Calculated properties

## hexagonal Ta2N (P-31m), +2.4% uniaxial strain parallel to [1-100]
optPBE-vdW results
volume per atom: 13.7 A^3/atom

## LTO CuLa2O4
SevenNet-l3i5 (machine-learned potential) results
volume per atom: 14.0 A^3/atom
measured: volume 13.58 Å³/atom (diffraction)

## Al3Ga5Se7S (P3m1), under 1.5 GPa
r²SCAN+D3(BJ) results
volume per atom: 23.2 A^3/atom

## Sr2TeSeV4O16 (C2/m), under 6 GPa
DFT-PBEsol results
volume per atom: 13.2 A^3/atom

## Ga2Au2TiMg2 (R-3m)
PET-MAD-S 1.6 (machine-learned potential) results
volume per atom: 17.8 A^3/atom

## HfTi3O8 (Cm)
DFT-PBEsol results
volume per atom: 12.1 A^3/atom

## alpha-PbO2-type SnO2 (Pbcn), -1.2% uniaxial strain along [001]
DFT-PBEsol results
volume per atom: 11.9 A^3/atom
measured: unstrained SnO2 (P42/mnm): volume 11.91 Å³/atom (diffraction)

## SnHgAg2Te4 (Pmm2)
DFT-PBEsol results
volume per atom: 33.0 A^3/atom

## C10H8 (P21/c), under 1.5 GPa
r²SCAN+D3(BJ) results
volume per atom: 8.3 A^3/atom
measured: C10H8 (P21/c) at ambient pressure: volume 10.22 Å³/atom (173 K, diffraction)

## Zn2BeMg2Te5 (I-4m2)
MS0 results
volume per atom: 29.2 A^3/atom

## NiHf2Si3 (Fmmm)
MACE-MPA-0 (machine-learned potential) results
volume per atom: 15.6 A^3/atom

## Zn4NiZr5 (P4/mmm), (001)-plane biaxial strain: -0.8%
DFT (r2SCAN) results
volume per atom: 17.8 A^3/atom

## cubic Hf3N4 (I-43d)
hybrid DFT (HSE06) results
volume per atom: 10.7 A^3/atom
measured: volume 10.75 Å³/atom (diffraction)

## Al2SeSCl2 (Pm), +1.2% uniaxial strain parallel to [010]
r²SCAN+D4 results
volume per atom: 24.7 A^3/atom

## Sn2YLaSb2O12 (P31m)
DFT (r2SCAN) results
volume per atom: 13.9 A^3/atom

## Al3As2Sb (P-3m1)
DFT-PBEsol results
volume per atom: 19.8 A^3/atom